Tb2Cu(SO4)2(TeO3)2 (P-1): calculated and measured properties

Volume
- calculated, DFT-r2SCAN: 13.4 Å³/atom
- calculated, r²SCAN+U: 13.42 Å³/atom
- measured: 13.54 Å³/atom (298 K, diffraction)